First-principles data

rhombohedral La2YLuO6 [R3, no. 146] by SCAN (remark: doubtful: it includes the strain energy of another functional's geometry) => energy of mixing from LaLuO3 and LaYO3 in the R-3 structure 0.387 meV/atom
tetragonal LaAuBi2 [P4/nmm, no. 129], Y_La, 1 in 8 by DFT-PBEsol => density of states within about 0.4 eV of the Fermi level 0.432 states/eV per atom
(11-20)-oriented trigonal CsRbZn2P2 surface [P-3m1, no. 164], 8.1 Å film by DFT-r2SCAN => electron affinity 1.68 eV
(010)-oriented orthorhombic Sr2IrGe surface [Amm2, no. 38], 11.8 Å film by vdW-DF2 => work function 3.42 eV
rhombohedral K2ScTlI6 [R3, no. 146], Br_I (site 2 of 2), 1 in 24 by DFT-HSE06 => substitution energy -0.54 eV
Rh3Ga, (111) surface slab, about 13 Å thick, with In for the outermost Ga by HSE12s => density of states within about 0.2 eV of the Fermi level 0.640 states/eV per atom
rhombohedral H3OBr [R3m, no. 160] by r2SCAN+D3(BJ) => lattice constant a 5.033 Å; vs measured: a = 5.058 Å (single crystal, 91 K, hexagonal axes, X-ray diffraction)
gray antimony (Sb) by DFT-HSE06 (remark: doubtful: the k-mesh, or the interpolation on it, may be too coarse) => density of states within about 0.4 eV of the Fermi level 0.100 states/eV per atom
tetragonal LaRhAl4Si2 [P4/mmm, no. 123], v_Rh^{0}, 32-atom cell, from the pure elements by DFT-r2SCAN => formation energy 4.72 eV
(100)-oriented orthorhombic YRu2CP surface [Cmcm, no. 63], 3.7 Å film by DFT-HSE06 => theoretical band gap 0.00 eV
CsTlCu2Cl4 [I222], (100) surface, 7.4 Å film by r2SCAN+D3(BJ)-ATM => ionization energy 5.57 eV
cubic BaSrHfZrO6 [F-43m, no. 216] by DFT-PBEsol => volume 14.2 Å³/atom
tetragonal Sc4BBi2 [I4/mmm, no. 139], Sn_Bi, 1 in 10 by DFT-HSE06 => density of states within about 0.4 eV of the Fermi level 0.468 states/eV per atom
(0001)-oriented eta-TiNi3 surface, 18.5 Å film by DFT-PBEsol => surface energy 2.43 J/m2
rhombohedral BaSrMgPd [R3m, no. 160] by TASK => density of states within about 0.2 eV of the Fermi level 0.587 states/eV per atom
SrCu2O2 [I41/amd], Se substituting for O, 1 in 20 by TM => theoretical widest gap near the Fermi level 1.741 eV, theoretical gap between filled and empty levels 1.741 eV; vs measured: undoped SrCu2O2 (I41/amd): band gap 3.3 eV
Ti4NbCN4 [I4/mmm], (110) surface, 8.5 Å film by DFT-PBEsol => theoretical band gap 0.00 eV
indium monosulfide, Ge_In in a sheet, 1 in 18 by DFT-PBEsol (remark: doubtful) => net spin moment of the cell 0.500 μB, largest spin moment on one atom 0.070 μB
(010)-oriented monoclinic ZrTi2Nb6 surface [C2/m, no. 12], 9.2 Å film by AM05 => theoretical band gap 0.00 eV
LiSn3BiTe5, (11-20) surface slab, about 9 Å thick (on the ordered crystal's own axes) by PBEsol+D3(BJ) => electron affinity 3.90 eV
(010)-oriented monoclinic ordered AlAs0.6Sb0.4 surface [Cm, no. 8], 8.3 Å film by MS2 => ionization energy 5.40 eV
(010)-oriented orthorhombic Ag2Te3 surface [Immm, no. 71], 4.3 Å film by r2SCAN+D3(BJ) => work function 4.05 eV
trigonal Hf2TaSSe5 [P3m1, no. 156], S_Se^{0} (site 5 of 5), 36-atom cell by r2SCAN+D3(BJ) => density of states within about 0.4 eV of the Fermi level 0.256 states/eV per atom
Hf6Sb2As, (10-10) film, about 13 Å thick (on the ordered crystal's own axes), with Nb for the outermost Hf by DFT-HSE06 => theoretical band gap 0.00 eV
hexagonal Mg2Ga [P-62m, no. 189] by DFT-r2SCAN => volume 19.7 Å³/atom; vs measured: Mg2Ga (P-62c): volume 20.15 Å³/atom (diffraction)
rhombohedral LiOsF6 [R-3, no. 148] by DFT-PBEsol => largest spin moment on one atom 1.585 μB
hexagonal Ca3Mg4 [P63/m, no. 176] by r2SCAN+D3(BJ) => density of states within about 0.4 eV of the Fermi level 0.732 states/eV per atom
triclinic SrV4O10 [P-1, no. 2] by DFT-r2SCAN => largest spin moment on one atom 0.620 μB
hexagonal Zr6FeGaSn [P-6, no. 174] by GAM => density of states within about 0.4 eV of the Fermi level 1.068 states/eV per atom, energy of mixing from Zr6FeGa2 and Zr6FeSn2 in the P-62m structure -1.124 meV/atom
alpha-copper(II) orthovanadate, Sn_V, 1 in 4 by DFT-r2SCAN => substitution energy 5.20 eV
MgSc5Se6 [C2/m], (010) surface, 5.7 Å film by DFT-HSE06 => theoretical band gap 0.00 eV
ScZn2 [P-62m], neutral Zn vacancy (next to 3 Sc and 6 Zn), 27-atom cell by DFT-PBEsol => density of states within about 0.4 eV of the Fermi level 0.618 states/eV per atom